When a 2D sheet of Pt2Se3Te is calculated with PBE+D3(BJ) (remark: doubtful), the ionization potential is 4.93 eV.

We ran rVV10 on WS3 in P4/nmm (remark: doubtful: it includes the strain energy of another functional's geometry) and found that its energy of formation is -0.19 eV per atom.

We ran vdW-DF-C09 on Cd4HgS5 in Cm and found that its mean electron mass is 0.09 electron masses.

When Cd2BiBr in P3m1 is calculated with PBEsol, the density is 6.074 g/cm³, the mean distance to the nearest neighbour is 2.847 Å, the lattice constant a is 4.865 Å, the lattice constant c is 6.850 Å and the mean distance from the Bi site to its 4 nearest neighbours is 2.810 Å.

When a 2D sheet of SiPH6F is calculated with HSE06@PBE, the calculated smallest direct gap is 6.674 eV.

When La3Ti2N3O4 in I-4m2 is calculated with PBEsol, the calculated smallest direct gap is 0.930 eV.

We ran PET-OMAD-S (machine-learned potential) on In2SbBi in R3m (+1.6% equibiaxial strain in (0001), other strain components zero) and found that its energy relative to the unstrained cell is 5.192 meV/atom and its mean in-plane stress, positive in tension is 1.421 GPa.

We ran r2SCAN+rVV10 on SnSi3O8 in P3m1 (fixed GeSi3O8 cell) (remark: doubtful) and found that its hole mass (harmonic mean over directions) is 2.182 m_e.

Experimentally, BaZrO3 (Pm-3m) at ambient pressure has a volume of 14.73 Å³/atom (diffraction). We ran PBE on cubic perovskite BaZrO3 (under 6 GPa pressure) and found that its volume is 14.6 Å³ per atom.

When Ti2CCd MAX phase is calculated with r²SCAN, the volume is 15.0 Å³ per atom.

We ran HSE06 on Sc4In3YN8 in Pm (-1.6% biaxial strain in the (001) plane) and found that its calculated band gap is 1.93 eV.

When TaVWN3 in Amm2 (uniaxially strained by -2.4% along [001]) is calculated with r²SCAN, the density of states within about 0.2 eV of the Fermi level is 0.397 states/eV per atom, the energy relative to the unstrained cell is 10.80 meV/atom and the uniaxial stress, positive in tension is -14.57 GPa.

When Sn5SbAs6 in Cm is calculated with r²SCAN, the density of states within about 0.4 eV of the Fermi level is 0.355 states/eV per atom.

When SrAl2HfO6 in R32 is calculated with HSE06, the calculated smallest direct gap is 5.277 eV.

When a sheet of Sb2Ge3O9 (+1% uniaxial strain in its plane, at right angles to a shortest lattice vector) is calculated with PBEsol, the calculated band gap is 4.06 eV.

We ran mBJ on spinel MgGa2O4 (-2% equibiaxial strain in (001)) (remark: doubtful) and found that its hole mass (harmonic mean over directions) is 1.681 m_e.

We ran PBEsol on GeSi3O8 in C2 (under 9 GPa pressure) and found that its volume is 11.0 Å³ per atom.

When CsCuCl3 in C2221 (+0.5% equibiaxial strain in (001)) is calculated with BLYP+D3 (remark: doubtful: the gap is so narrow that the bands may be inverted), the mean electron mass is 3.46 electron masses.

We ran optB86b-vdW on SnZnS2 in R3m (fixed SnZnSe2 cell) and found that its calculated smallest direct gap is 1.224 eV.

We ran HSE03 on ScInGa2O6 in P-3m1 and found that its calculated smallest direct gap is 3.410 eV.

When W2NbGeSi5 in I4mm is calculated with RPBE, the calculated band gap is 0.00 eV.

When Y2InVO7 in Cm is calculated with HSE06, the calculated band gap is 4.69 eV.

We ran PBEsol on Hf2CN in P4/mmm and found that its lowest optical phonon at the zone centre (negative if imaginary) is 158.1 cm⁻¹.

When NbMoN2 in P-6 is calculated with PBEsol, the density of states within about 0.4 eV of the Fermi level is 0.530 states/eV per atom.